First-principles data

DFT-PBEsol gives Cu₂LiS₃SeTa (Cm) an arithmetic mean of the Voigt and Reuss shear moduli of 14.20 GPa, an aggregate Young's modulus Y (VRH) of 35.94 GPa, a maximum phonon frequency at Γ (simulation cell) of 428.0 cm-1, an energy of mixing ΔE_mix (reference states: LiCu₂TaSe₄ and LiCu₂TaS₄, both in space group P-42m) of -2.517 meV/atom, a Hill-averaged Poisson ratio of 0.265 and a polycrystalline longitudinal sound velocity of 3.147 km/s.

GFN1-xTB (tight binding) predicts that rock-salt GaAs (Fm-3m) has an arithmetic mean of the Voigt and Reuss shear moduli of 23.52 GPa, an aggregate Young's modulus Y (VRH) of 63.47 GPa, a c11 of 131.1 GPa, a c12 of 39.70 GPa, a c44 of 14.57 GPa and a Hill-averaged Poisson ratio of 0.349. Measurements on GaAs (F-43m) find a shear modulus of 46.6 GPa, a Young's modulus of 116 GPa and a Poisson's ratio of 0.25.

MACE-MPA-0 (machine-learned potential) predicts that Cu₄MnPd₄ (I4/mmm) has an arithmetic mean of the Voigt and Reuss shear moduli of 57.93 GPa, an aggregate Young's modulus Y (VRH) of 153.4 GPa, a c11 of 249.8 GPa, a c12 of 69.08 GPa, a c13 of 121.5 GPa and a c33 of 184.4 GPa.

SevenNet-0 (machine-learned potential) gives MoRuIr6Co4 (P-1) an arithmetic mean of the Voigt and Reuss shear moduli of 54.45 GPa, an aggregate Young's modulus Y (VRH) of 152.7 GPa, a maximum phonon frequency at Γ (simulation cell) of 216.0 cm-1, a Hill-averaged Poisson ratio of 0.402, a polycrystalline longitudinal sound velocity of 4.506 km/s and a polycrystalline shear wave velocity of 1.822 km/s.

PET-OMat-S (machine-learned potential) predicts that ordered Rb₀.₅K₀.₅MnCl₃ (Cmmm) has an arithmetic mean of the Voigt and Reuss shear moduli of 15.29 GPa, an aggregate Young's modulus Y (VRH) of 39.59 GPa, a maximum phonon frequency at Γ (simulation cell) of 251.9 cm-1, an energy of mixing ΔE_mix (reference states: KMnCl₃ and RbMnCl₃, both in space group P4/mbm) of 2.066 meV/atom, a Hill-averaged Poisson ratio of 0.295 and a polycrystalline longitudinal sound velocity of 4.283 km/s.

MACE-MPA-0 (machine-learned potential) gives Al₃Au₂Hf₂RhZr (Amm2) an arithmetic mean of the Voigt and Reuss shear moduli of 54.46 GPa, an aggregate Young's modulus Y (VRH) of 144.8 GPa, a Hill-averaged Poisson ratio of 0.329, a polycrystalline longitudinal sound velocity of 4.521 km/s, a polycrystalline shear wave velocity of 2.283 km/s and a Debye temperature from elastic constants of 290.2 K.

MACE-MPA-0 (machine-learned potential) gives MgPbSSe (P2/m) an arithmetic mean of the Voigt and Reuss shear moduli of 28.51 GPa, an aggregate Young's modulus Y (VRH) of 72.80 GPa, a Hill-averaged Poisson ratio of 0.277, a polycrystalline longitudinal sound velocity of 3.949 km/s, a polycrystalline shear wave velocity of 2.195 km/s and a Debye temperature from elastic constants of 252.2 K.

SevenNet-0 (machine-learned potential) gives AlCoHfIr (I-4m2) an arithmetic mean of the Voigt and Reuss shear moduli of 9.49 GPa, an aggregate Young's modulus Y (VRH) of 28.00 GPa, a c11 of 201.3 GPa, a c12 of 182.6 GPa, a c44 of 9.59 GPa and a Hill-averaged Poisson ratio of 0.475.

MACE-MPA-0 (machine-learned potential) predicts that Al₅BaPd₂ (Immm) has an arithmetic mean of the Voigt and Reuss shear moduli of 39.57 GPa, an aggregate Young's modulus Y (VRH) of 101.2 GPa, a Hill-averaged Poisson ratio of 0.278, a polycrystalline longitudinal sound velocity of 5.058 km/s, a polycrystalline shear wave velocity of 2.805 km/s and a Debye temperature from elastic constants of 342.6 K.

SevenNet-0+D3(BJ) (machine-learned potential) gives SnSi5C6 (R3) an arithmetic mean of the Voigt and Reuss shear moduli of 115.1 GPa, an aggregate Young's modulus Y (VRH) of 292.8 GPa, a c11 of 393.6 GPa, a c12 of 164.8 GPa, a c13 of 105.5 GPa and a c33 of 392.3 GPa.

SevenNet-0 (machine-learned potential) predicts that Sc3RhGaAl2Sn2 (Amm2) has an arithmetic mean of the Voigt and Reuss shear moduli of 16.15 GPa, an aggregate Young's modulus Y (VRH) of 44.96 GPa, a maximum phonon frequency at Γ (simulation cell) of 320.7 cm-1, a Hill-averaged Poisson ratio of 0.392, a polycrystalline longitudinal sound velocity of 4.043 km/s and a polycrystalline shear wave velocity of 1.702 km/s.

MACE-MPA-0 (machine-learned potential) gives BaGa5 (P6/mmm) an arithmetic mean of the Voigt and Reuss shear moduli of 5.81 GPa, an aggregate Young's modulus Y (VRH) of 16.63 GPa, a c11 of 69.08 GPa, a c12 of 46.69 GPa, a c13 of 20.14 GPa and a c33 of 58.71 GPa.

PET-OMat-S (machine-learned potential) predicts that La2CoSi2 (C2/m) has an arithmetic mean of the Voigt and Reuss shear moduli of 31.40 GPa, an aggregate Young's modulus Y (VRH) of 82.86 GPa, a maximum phonon frequency at Γ (simulation cell) of 371.9 cm-1, a Hill-averaged Poisson ratio of 0.319, a polycrystalline longitudinal sound velocity of 4.490 km/s and a polycrystalline shear wave velocity of 2.313 km/s.

DFT-r2SCAN predicts that KBr (potassium bromide) (R3m) has an arithmetic mean of the Voigt and Reuss shear moduli of 7.88 GPa, an aggregate Young's modulus Y (VRH) of 20.24 GPa, a c11 of 23.23 GPa, a c12 of 10.91 GPa, a c13 of 10.21 GPa and a c33 of 32.39 GPa. Experiment gives KBr (Fm-3m) a shear modulus of 7.9 GPa. Experiment gives KBr (cubic, Fm-3m) a Young's modulus of 26.9 GPa (single crystal).

MACE-MPA-0 (machine-learned potential) predicts that δ-yttrium dihydride has an arithmetic mean of the Voigt and Reuss shear moduli of 61.50 GPa, an aggregate Young's modulus Y (VRH) of 151.4 GPa, a c11 of 145.0 GPa, a c12 of 68.08 GPa, a c44 of 84.21 GPa and a Hill-averaged Poisson ratio of 0.231. In the lab, it shows a shear modulus of 56.6 GPa (polycrystal, resonant ultrasound spectroscopy) and a Young's modulus of 139 GPa (polycrystal, resonant ultrasound spectroscopy).

MACE-MPA-0 (machine-learned potential) predicts that Ag₅Cu₄ (I4/mmm) has an arithmetic mean of the Voigt and Reuss shear moduli of 27.52 GPa, an aggregate Young's modulus Y (VRH) of 75.25 GPa, a c11 of 122.5 GPa, a c12 of 68.90 GPa, a c13 of 90.61 GPa and a c33 of 105.8 GPa.